Computed values

In3GaAs3P (Pmm2) / HSE06 hybrid DFT / computed energy gap: 0.64 eV
La4AsPI4 (C2/m), at the lattice parameters of La4AsPBr4 / rev-vdW-DF2 / computed energy gap: 0.00 eV
Y3ZrTi2N6 (C2/m) / AM05 / computed energy gap: 0.00 eV
Ba2ZrTiN4 (P4mm), biaxially strained by -1.2% in the (001) plane / DFT-LDA / computed energy gap: 0.68 eV
3R-copper(I) aluminate / DD-RSH-CAM / computed energy gap: 4.25 eV
Sr2SSe (P4/mmm) / SCAN0 / computed energy gap: 4.20 eV
MgZnO2 (P4/mmm) / r2SCANh / computed energy gap: 3.24 eV [experiment: MgZnO2 (alloy, P63mc): band gap 4.5 eV (film)]
Pd4InGaAl4 (C2/m), under an applied pressure of 9 GPa / DFT (PBEsol) / computed energy gap: 0.00 eV
ScGaO3 (P63/mmc) / HSE06 hybrid DFT / computed energy gap: 4.70 eV
anti-Ruddlesden–Popper Ca4Bi2O / HSE06 hybrid DFT / computed energy gap: 1.46 eV
As2S2Se (R-3m) / DSH / computed energy gap: 1.17 eV [experiment: As2S2Se (amorphous): optical gap 1.79 eV (298 K, glass; edge at 15% transmission, 0.178 cm thick (absorption about 8 cm-1), optical transmission)]
ordered Sn0.5Ge0.5 (P63mc) / SCAN / computed energy gap: 0.00 eV
dichromium trisulfide (R-3c) / PBEsol+DMFT / computed energy gap: 0.95 eV [experiment: Cr2S3 (phase not stated): band gap 0.9 eV (n-type)]
KYSe2 (P-3m1) / r2SCAN meta-GGA / computed energy gap: 2.42 eV
SrLu2S4 (Fd-3m) / HSE06 hybrid DFT / computed energy gap: 3.65 eV
LiAgSc2Te4 (I-4) / vdW-DF3-opt1 / computed energy gap: 1.51 eV